DFT results

[PBE] PbSiSn2 (Pmm2), biaxial ε_∥ = -1.5%, (001) plane (remark: doubtful): density of states within about 0.2 eV of the Fermi energy = 0.139 states/eV per atom
[r2SCAN] antifluorite rubidium selenide (Fm-3m), at 2 GPa: unit-cell parameter a = 7.780 angstrom, mass per unit volume = 3.525 g cm⁻³, mean NN distance = 3.369 angstrom, shortest center-to-vertex distance in the Rb coordination polyhedron = 3.369 angstrom, longest Rb–neighbour distance in the first coordination sphere = 3.369 angstrom, volumetric change = -9.816 % [measured: Rb2Se (Fm-3m) at ambient pressure: a = 8.019 Å (diffraction), density = 3.22 g/cm³]
[LDA] MgO (magnesium oxide) (Fm-3m): compression modulus = 173 GPa [measured: bulk modulus = 162.8 GPa (periclase, 298 K, adiabatic, Voigt-Reuss-Hill average)]
[PBE] ordered Hf0.5Ti0.5O2 (P-4m2) (remark: without LO-TO splitting): highest-frequency Γ mode without LO–TO splitting = 680 cm-1
[PBE] ordered MgSn0.5Ge0.5O3 (R3): formation enthalpy = -2.10 eV/atom
[PBE+D3(BJ)] SSeZr (P3m1): compression modulus = 38 GPa
[MACE-MPA-0+D3(BJ) (machine-learned potential)] O6Sn5Zn (Cm): compression modulus = 46 GPa
[LDA] InO6Sr2Ta (P21/c) (remark: doubtful: it includes the strain energy of another functional's geometry): formation enthalpy = -3.14 eV/atom